Calculated properties

When the (100) surface of Al2PAs [P-4m2] (6.0 Å film) is calculated with DFT-PBE, the ionization potential is 5.46 eV.
When the (11-20) surface of NaCoOTe [R3m] (9.8 Å film) is calculated with DFT-PBEsol (remark: doubtful: the cells may differ in a second way, such as a distortion that only some of them made, so their differences needn't come from the stated change), the γ<sub>surf</sub> is -0.17 J m⁻².
When the (010) surface of WMo4C5 [Amm2] (7.2 Å film) is calculated with DFT-PBEsol, the average nearest-neighbour interatomic distance is 2.104 angstrom, the geometric slab thickness excluding atomic radii is 5.596 angstrom and the minimum nearest-neighbour distance is 2.022 angstrom.
When a (100)-oriented TaVP<sub>2</sub> surface [Imm2, no. 44] (8.1 Å thick) is calculated with DFT-PBE, the density of states within about 0.2 eV of the Fermi energy is 0.847 states/eV per atom.
We ran DFT-r2SCAN on a (110)-oriented cubic strontium chloride surface (12.2 Å thick) and found that its theoretical direct band gap is 5.292 eV. As measured, bulk SrCl2 (Fm-3m) has a band gap of 7.5 eV (Cl K and L2).
We ran PET-OMAD-S (machine-learned potential) on Ti substituting for Ta (site 3 of 3) in Ta3WMo3 [R3m] (under -2.25% of biaxial strain in the (0001) plane, 1 in 12) and found that its energy of substitution is -0.05 eV.
When AgMgZn [Cmcm, no. 63] is calculated with DFT (LDA) (remark: doubtful: the cell and its end members may not have kept one structure), the energy of mixing ΔE<sub>mix</sub> (reference states: AgZn<sub>2</sub> and AgMg<sub>2</sub>, both in space group P63/mmc) is -75.59 meV/atom.
We ran DFT-PBEsol on a (100)-oriented t-zirconium dioxide surface (7.2 Å thick) and found that its γ<sub>surf</sub> is 1.10 J m⁻². Experiment gives ZrO2 (tetragonal, P42/nmc) a mean surface energy of 0.9 J/m² (nanostructure, surface enthalpy, nanocrystalline samples, area from XRD crystallite size, oxide melt solution calorimetry).
When the (010) surface of TiSnO4 [Cmmm] (10.0 Å film) is calculated with DFT (LDA), the ionization potential is 7.47 eV.
When a cadmium dopant on a gallium site (Cd<sub>Ga</sub>) in GaAl<sub>3</sub>O<sub>6</sub> [R3, no. 146] (on 1 of 4 sublattice sites) is calculated with DFT-PBE, the M<sub>tot</sub> per cell is 1 Bohr magnetons and the largest single-site spin moment (m<sub>max</sub>) is 0.101 Bohr magnetons.
When a (0001)-oriented 4H-copper surface [P6<sub>3</sub>/mmc, no. 194] (14.5 Å thick) is calculated with PBEsol+D3(BJ), the theoretical E<sub>g</sub> is 0.00 eV. In the lab, bulk Cu (Fm-3m) shows a band gap of 0 eV (a metal, no gap).
When the (110) surface of zinc-blende BP [F-43m] (6.4 Å film) is calculated with DFT-PBE, the average nearest-neighbour interatomic distance is 1.916 angstrom, the geometric slab thickness excluding atomic radii is 5.099 angstrom and the minimum nearest-neighbour distance is 1.893 angstrom.
When NaAlSi [P4/nmm, no. 129] is calculated with DFT (LDA), the density of states within about 0.4 eV of the Fermi energy is 0.146 states/eV per atom.
When Ge substituting for Sb in SrHfSb2 [R-3m] (1 in 14) is calculated with DFT-PBEsol, the density of states within about 0.4 eV of the Fermi energy is 0.272 states/eV per atom.
We ran SevenNet-l3i5 (machine-learned potential) on MgZn<sub>2</sub>O<sub>3</sub> [Imm2, no. 44] and found that its V/N is 12.3 Å³ per atom.
We ran DFT-r2SCAN on a (010)-oriented Pd<sub>2</sub>GeSi surface [Pmn2<sub>1</sub>, no. 31] (11.6 Å thick) (remark: doubtful: it includes the strain energy of another functional's geometry) and found that its γ<sub>surf</sub> is 1.38 J m⁻².
We ran DFT (LDA) on a (10-11)-oriented Ta<sub>2</sub>VN<sub>3</sub> surface [P-62m, no. 189] (9.6 Å thick) and found that its E<sub>vac</sub> − E<sub>F</sub> is 4.17 eV.
When a lutetium dopant on a scandium site (Lu<sub>Sc</sub>) in MgCu2-type ScNi<sub>2</sub> (on 1 of 8 sublattice sites) is calculated with DFT-r2SCAN, the density of states within about 0.4 eV of the Fermi energy is 0.776 states/eV per atom.
When the (100) surface of Cd2ZnTe3 [Imm2] (6.7 Å film) is calculated with DFT-r2SCAN, the electron affinity is 3.49 eV.
We ran DFT-PBEsol on BaSr2ZrTi2O9 [P-3m1] and found that its relative permittivity ε<sub>r</sub> (electronic contribution, averaged over directions) is 5.768, its long-wavelength index of refraction (isotropic average) is 2.402 and its birefringence (n<sub>e</sub> − n<sub>o</sub>) is -0.005.
We ran HSEsol on a cadmium dopant on a lead site (Cd<sub>Pb</sub>) in antiperovskite Ca<sub>3</sub>PbO [Pm-3m, no. 221] (on 1 of 8 sublattice sites) (remark: doubtful) and found that its M<sub>tot</sub> per cell is 0.000 Bohr magnetons.
When Ge<sub>3</sub>SnSi<sub>2</sub>N<sub>8</sub> [Pm, no. 6] is calculated with PET-MAD-S 1.6 (machine-learned potential), the V/N is 12.3 Å³ per atom.
We ran MACE-MPA-0 (machine-learned potential) on K<sub>2</sub>TlBi<sub>3</sub>S<sub>6</sub> [C2/m, no. 12] and found that its formation enthalpy is -0.69 eV atom⁻¹.
We ran DFT-PBEsol on AlGaZnO<sub>4</sub> [Cm, no. 8] and found that its theoretical E<sub>g</sub> is 1.89 eV.